DFT results

CsPdBr3 in #221 | optB86b-vdW | magnetic moment per atom: 0.00 μB/atom
Ca2HgGe in #225 | DFT-r2SCAN | magnetic moment per atom: 0.00 μB/atom
EuAu2In in #63 | DFT-PBE | magnetic moment per atom: 0.00 μB/atom
perovskite-type TmRh3B | DFT-PBE (remark: 4f moments left out) | magnetic moment per atom: 0.00 μB/atom [lab value: saturation moment per atom = 1.16 μB (polycrystal, magnetization at 2 K in 120 kOe)]
KCaAu2Sb2 in #164 | r²SCAN+rVV10 | magnetic moment per atom: 0.00 μB/atom
Cs2AgAs in #63 | DFT-PBE | magnetic moment per atom: 0.00 μB/atom
KMgInAs2 in #119 | HSEsol | magnetic moment per atom: 0.00 μB/atom
KCaBi in #189 | r²SCAN+rVV10 | magnetic moment per atom: 0.00 μB/atom